DFT results

## ordered Mg₁.₅Zn₇.₅GeF₂₀ (P1)
DFT-HSE06 results
theoretical band gap: 4.44 eV

## Cs₂KYH₆ (R-3m)
DFT-HSE06 results
theoretical band gap: 4.06 eV

## Bi12AuTa3O28 (P1)
DFT-HSE06 results
theoretical band gap: 2.27 eV

## CaTb₃Y₁₂N₁₆ (P4/mmm)
DFT-r2SCAN results
remark: 4f levels left out
theoretical band gap: 0.00 eV

## rock-salt RbF
DD-r2SCANH with spin-orbit coupling results
theoretical band gap: 11.20 eV
measured: band gap 10.3 eV (rock salt, mostly low-temperature values)

## Sr₂₃SiO₂₄ (Pm)
DFT-HSE06 results
theoretical band gap: 2.07 eV

## Ba₂C₃ (C2/m)
DFT-HSE06 results
theoretical band gap: 0.77 eV

## NaGe₃P₃ (P4/m)
r2SCAN+rVV10 results
theoretical band gap: 1.41 eV
measured: NaGe3P3 (Pmc21): band gap 2.06 eV (powder, diffuse reflectance)

## Bi₃AlO₆ (P1)
r2SCANh results
theoretical band gap: 3.94 eV

## Na22Sb7S31 (P2)
DFT-HSE06 results
theoretical band gap: 1.65 eV

## Ag₂BiBrClF₃ (P-1)
DFT-HSE06 results
theoretical band gap: 3.10 eV

## Hf₃InN (Pm-3m)
DFT-r2SCAN results
theoretical band gap: 0.00 eV